formula & space group & system & observed & theory & remark & result \\
\hline
PtHf$_2$Se$_4$TeS & Cm & - & - & PET-OMat-S+D3(BJ) (machine-learned potential) & - & V/N 23.2 Å³/atom \\
Pt$_3$Hf$_5$ & P6$_3$/mcm & neutral interstitial Hf, 32-atom host supercell & - & DFT-PBEsol & - & near-Fermi-level density of states (DOS, window half-width ≈ 0.4 eV) 0.928 states/eV per atom \\
InGaPAs & Pm & neutral Ga vacancy (site 3 of 3), 24-atom cell, from the pure elements & - & SCAN & doubtful: it includes the strain energy of another functional's geometry & formation energy 4.03 eV \\
Ga$_8$TeSe$_4$S$_3$ & P3m1 & Pb atom occupying a Ga lattice site (site 1 of 8), site fraction 1/24 & - & rVV10 & - & energy of substitution 1.33 eV \\
CsCl-type RuTi & - & - & - & SOGGA & - & near-Fermi-level density of states (DOS, window half-width ≈ 0.4 eV) 0.280 states/eV per atom \\
Ag$_4$YLa$_5$ & P4/mmm & - & - & HISS & - & theoretical VBM–CBM gap 0.00 eV \\
PdCoSi$_4$ & R$\bar{3}$m & - & - & MACE-MPA-0 (machine-learned potential) & - & bulk modulus 171 GPa \\
InAl3P2Sb2 & P3m1 & (11-20) surface, 10.4 Å film & - & hybrid DFT (HSE06) & - & VBM depth below vacuum 5.34 eV \\
CuAlBr$_4$ (cuprous aluminum tetrabromide) & P$\bar{4}$2c & Zn atom occupying an Al lattice site, site fraction 1/4 & - & DFT (LDA) & doubtful & total magnetic moment per cell 0.997 Bohr magnetons \\
Ir$_2$TaZr & P4/mmm & neutral Ir-site vacancy, 32-atom host supercell & - & DFT (r2SCAN) & - & average outward relaxation of the first-neighbor shell around the defect -0.020 Å; greatest distance moved by any host atom 0.246 Å \\
Zn$_5$MgS$_3$Se$_3$ & Cm & - & - & hybrid DFT (HSE06) & - & theoretical width of the largest electronic gap close to E$_F$ 2.848 eV; theoretical energy gap between occupied and unoccupied states 2.848 eV \\
WTaN & P4/nmm & - & - & DFT-PBEsol & - & near-Fermi-level density of states (DOS, window half-width ≈ 0.2 eV) 0.259 states/eV per atom; shear modulus (VRH average) 190.1 GPa; polycrystalline Young's modulus (Hill) 481.6 GPa; C11 606.2 GPa; C12 239.0 GPa; C13 205.3 GPa \\
MoTaS$_3$Se & P$\bar{3}$m1 & neutral S-site vacancy (site 1 of 3), 36-site supercell, all Δμ = 0 relative to the elemental phases & - & r2SCAN+rVV10 & - & formation energy 3.62 eV \\
CuPt$_2$Co$_2$ & Imm2 & (110)-oriented surface, film 8.5 angstroms in thickness & - & PET-OMat-S (machine-learned potential) & - & specific surface energy 1.61 J/m^2 \\
breyite (monocalcium silicate) & P$\bar{1}$ & Zr atom occupying a Ca lattice site (site 2 of 3), site fraction 1/6 & - & DFT (r2SCAN) & doubtful: the result may have an error that comes from the set-up or the analysis & mean distance between the dopant and its 8 nearest neighbours 2.512 Å \\
KRb2TeH & P4/mmm, tetragonal & neutral interstitial K, 40-atom cell, chemical potentials of the pure elements & - & DFT-PBEsol & doubtful & formation energy 2.38 eV \\
FeSi-type RuGe & - & Br atom occupying a Ge lattice site, site fraction 1/16 & undoped RuGe (B20 cubic, P213): band gap = 0.15 eV (ceramic, electrical resistivity) & hybrid DFT (HSE06) & - & theoretical width of the largest electronic gap close to E$_F$ 0.284 eV; theoretical energy gap between occupied and unoccupied states 0.000 eV \\
AlKC$_2$O$_6$ & R$\bar{3}$ & neutral interstitial O, 40-site supercell, all Δμ = 0 relative to the elemental phases & - & DFT (r2SCAN) & - & formation energy 2.31 eV \\
NbZr$_3$C$_4$ & Cmmm & Mn atom occupying a Zr lattice site (site 1 of 2), site fraction 1/12 & - & DFT-PBEsol & - & near-Fermi-level density of states (DOS, window half-width ≈ 0.4 eV) 0.286 states/eV per atom; spin polarisation in the vicinity of the Fermi level -0.02 %; total magnetic moment per cell 2.509 Bohr magnetons; maximum site-projected spin moment 2.498 Bohr magnetons \\
Mg2ZnN2 & I4/mmm & (110) surface, 13.3 Å film & - & DFT-PBEsol & - & specific surface energy 0.72 J/m^2 \\
Ba4SbTe2Cl & I4/mmm & (100) surface, 6.9 Å film & - & r2SCAN+D3(BJ)-ATM & - & specific surface energy 0.35 J/m^2 \\
WTiP$_2$ & P$\bar{3}$m1 & Zr atom occupying a W lattice site, site fraction 1/9 & - & hybrid DFT (HSE06) & - & near-Fermi-level density of states (DOS, window half-width ≈ 0.4 eV) 0.360 states/eV per atom \\
ScY$_3$O$_6$ & R$\bar{3}$ & Ir atom occupying a Sc lattice site (site 1 of 2), site fraction 1/4 & - & M06-SX & - & theoretical width of the largest electronic gap close to E$_F$ 4.585 eV; theoretical energy gap between occupied and unoccupied states 4.585 eV \\
In$_2$RaP$_2$ & P6$_3$/mmc & neutral Ra-site vacancy, 30-atom host supercell & - & EV93 & doubtful & total magnetic moment per cell 0.445 Bohr magnetons; maximum site-projected spin moment 0.010 Bohr magnetons \\